First-principles data

Q: What does PBE give for KMgP in P4/nmm (-3% biaxial strain in the (110) plane)?
A: The volume is 24.7 Å³/atom.

Q: What does CHGNet 0.3.0+D3(BJ) (machine-learned potential) give for beta-Si3N4 (+1% uniaxial deformation along [0001], cell otherwise fixed)?
A: The energy relative to the unstrained cell is 1.378 meV/atom and the uniaxial stress, positive in tension is 3.944 GPa.

Task: estimate the PBEsol result for CdMnNF in P-6m2, #187 (5 GPa).
Answer: volume 14.2 Å³/atom

Q: What does rigid-ion Morse (force field) give for Ti2CaBaO6 in I-42m, #121 (ε_biax = +3.6% in the (100) plane) (remark: doubtful)?
A: The energy relative to the unstrained cell is 32.10 meV/atom and the mean in-plane stress, positive in tension is 11.11 GPa.

Q: What does r2SCAN give for TiHfO4 in C2/m, #12 (uniaxial [010] strain of +3%)?
A: The theoretical band gap is 3.07 eV.
Experiment gives TiHfO4 (orthorhombic, Pbcn) an optical gap of 3.42 eV (film, as deposited, indirect allowed transition, XPS Hf:Ti 0.48:0.52, optical absorption).

Task: estimate the PET-MAD-S 1.6 (machine-learned potential) result for Fe2BaS3 in Cmcm, #63 (uniaxial [100] strain of -0.75%).
Answer: energy relative to the unstrained cell 0.233 meV/atom and uniaxial stress, positive in tension -0.504 GPa

Q: What does PBE give for Al4AgPd in P4/mmm, #123?
A: The formation energy is -0.15 eV/atom.

Q: What does PBEsol give for Ga2AlScN4 in Pm, #6 (under +5.4% shear between [001] and [100])?
A: The electron effective mass is 0.26 m_e.

Task: estimate the PBEsol result for CdMnC2O6 in R-3, #148 (remark: doubtful).
Answer: hole mass (harmonic mean over directions) 3.521 m_e

Task: estimate the PBE result for MoAl5 in P6322.
Answer: volume 15.5 Å³/atom
Experimentally, MoAl5 (P6322) has a volume of 15.43 Å³/atom (diffraction).

Task: estimate the MACE-MPA-0 (machine-learned potential) result for AgPd2Sn in F-43m.
Answer: formation energy -0.26 eV/atom

Q: What does PBE give for a nanosheet of TiS2?
A: The mean distance to the nearest neighbour is 2.429 Å, the height between the outermost atoms is 2.845 Å, the lattice constant a is 3.410 Å and the mean distance from the Ti site to its 6 nearest neighbours is 2.429 Å.